First-principles data

Compound, Space group, Theory, Result, measured
Ba3TeF4, P4/mmm, r²SCANh, E_f -3.71 eV per atom, -
orthorhombic magnesium silicon nitride, -, DFT-HSE06, net spin moment 0.00 μ_B/atom, -
CaI2 (calcium iodide), P-3m1, r²SCAN+rVV10, mass density 4.05 g/cm^3; formation energy ΔEcp relative to the most competing phases -704 meV/atom; cohesive energy Ec 3.56 eV per atom, "density = 3.956 g/cm³, cohesive energy = 3.18 eV per atom (heats of formation)"
AlMo(BO3)2, R-3, r²SCAN+U, mass density 4.44 g/cm^3; formation energy ΔEcp relative to the most competing phases -6 meV/atom, -
EuMg2Bi2, P-3m1, DFT-PBE, cell volume per atom 31.8 Å³ per atom, "volume = 30.90 Å³/atom (173 K, diffraction)"
Li4Co3O7, P1, r²SCAN+U, mass density 4.66 g/cm^3, -
(C2H4O)2(Cl2), P-1, r²SCAN+D4, E_f -0.34 eV per atom, -
Pd2InTe4, C2/m, r²SCAN+rVV10, mass density 7.24 g/cm^3; formation energy ΔEcp relative to the most competing phases 133 meV/atom; cohesive energy Ec 3.34 eV per atom; DOS at the Fermi level 0.50 per eV per atom, -